DFT results

| formula | symmetry | method | result | expt. |
|---|---|---|---|---|
| tetragonal Li-Zn compound Li3Zn | I4/mmm, tetragonal | r2SCAN, intrinsic part, bands filled at 300 K | SHC for spin along the spin-current direction (r2SCAN) 5 ħ/e S/cm; spin Hall conductivity (r2SCAN) 63 ħ/e S/cm | - |
| tetragonal bismuthyl bromide | - | HSE06+D3 | average volume per atom 20.0 A^3/atom | volume 20.64 Å³/atom (diffraction) |